Computed values

the study of adsorption in HSE06+D4 (starting from r2SCAN's structures) predicts that In<sub>2</sub>PdLa (010) (Cmcm, no. 63) has a ΔE<sub>ads</sub> of H (HSE06-D4) of -0.36 eV, a ΔE<sub>ads</sub> of S (HSE06-D4) of -2.38 eV and a difference in adsorption energies ΔE<sub>ads</sub>(H) − ΔE<sub>ads</sub>(S) from D4-corrected HSE06 of 2.02 eV.
In experiments on Ag2SiS3 (P21/c), the density is 4.3988 g/cm³ (monoclinic, calculated from X-ray cell). r2SCAN+rVV10 gives Ag<sub>2</sub>SiS<sub>3</sub> (P2<sub>1</sub>/c, no. 14) a density of 4.49 g/cm3, an energy relative to competing phases of 7 meV atom⁻¹ and a cohesive energy (E<sub>coh</sub>) of 3.85 eV/atom.
In experiments on SrGeO3 (Pm-3m), the bulk modulus is 194 GPa (powder X-ray diffraction in a diamond anvil cell). r2SCAN gives α-SrGeO<sub>3</sub> a bulk modulus B<sub>0</sub> of 71 GPa.
r2SCAN gives SrHf(PO4)2 (C2/m) an elongation of the Wulff shape of 1.11, a flatness of the equilibrium crystal habit of 1.43, a dominant facet family's share of the equilibrium crystal shape (ECS) area of 53 %, a weighted surface energy of the Wulff shape of 0.79 J/m2, a formation energy of a 5 nm nanoparticle of -2.983 eV/atom and a sphericity of the Wulff shape of 0.852.